DFT results

GGA-PBEsol run on Ga₃AlMg₂O₈ in R3̄m, rhombohedral finished: electron effective mass = 0.30 m_e
r²SCAN run on Al₂InN₃ in P3m1, trigonal, under 3 GPa finished: lowest optical phonon at the zone centre (negative if imaginary) = 110.3 cm⁻¹, mean lattice thermal conductivity at 300 K = 91.47 W/(m K), lattice thermal conductivity across the c axis at 300 K = 113.0 W/(m K), lattice thermal conductivity along the c axis at 300 K = 48.30 W/(m K), mean lattice thermal conductivity at 300 K with a single isotope of each element = 92.07 W/(m K)
HSE03 run on Hf4CuC2S in P-6m2 finished: density of states within about 0.2 eV of the Fermi level = 0.510 states/eV per atom
GGA-PBEsol run on In2Ga2N3Sb in Pm finished: density of states within about 0.4 eV of the Fermi level = 0.145 states/eV per atom, shear modulus (Hill average) = 37.64 GPa, Young's modulus (Hill average) = 100.7 GPa, Poisson's ratio (Hill average) = 0.338, longitudinal speed of sound in a polycrystal = 4.843 km/s, transverse speed of sound in a polycrystal = 2.398 km/s
r²SCAN run on HgSr₂O₂Cl₂ in C2/m, monoclinic finished: volume = 22.1 Å³/atom
N12 run on InScS₂ in P6₃/mmc, hexagonal finished: formation energy = -1.18 eV/atom
MACE-MPA-0 (machine-learned potential) run on ZnCa₂SSe₂ in Cmc2₁, orthorhombic finished: volume = 28.3 Å³/atom
GGA-PBEsol run on TaCu3Zn2 in P4/mmm finished: resistivity at 300 K = 10.3 μΩ cm
GGA-PBEsol run on Pb₅SSe₂Te₂ in R3m, rhombohedral finished: lattice constant a = 4.381 Å, lattice constant c = 53.62 Å, density = 8.278 g/cm³, mean distance to the nearest neighbour = 3.062 Å
r²SCAN run on MoTa₂Ti in F4̄3m, cubic finished: resistivity at 300 K = 28.7 μΩ cm
GGA-PBEsol run on Sn₄CuAg in P4/mmm, tetragonal finished: formation energy = 0.00 eV/atom
HSE run on Nb₂HfSi₂C₅ in P3m1, trigonal (remark: without LO-TO splitting) finished: highest zone-center phonon = 797 cm-1
vdW-DF-C09 run on cubic lanthanum dihydride finished: volume = 14.6 Å³/atom [experiment: volume 15.09 Å³/atom (diffraction)]
GFN1-xTB (tight binding) run on WZr₂S₂Se₄ in P3m1, trigonal (remark: doubtful: it relaxed to a cell whose proportions differ from the given one's by over 8%) finished: density of states within about 0.2 eV of the Fermi level = 0.405 states/eV per atom
Stillinger-Weber (force field) run on Zn₂Cd₃Te₅ in R3m, rhombohedral finished: elastic constant C44 = 16.88 GPa, Poisson's ratio (Hill average) = 0.313, longitudinal speed of sound in a polycrystal = 3.580 km/s, transverse speed of sound in a polycrystal = 1.869 km/s, elastic Debye temperature = 197.0 K
GGA-PBEsol run on ruthenium(III) oxide in Immm, orthorhombic finished: formation energy = -0.58 eV/atom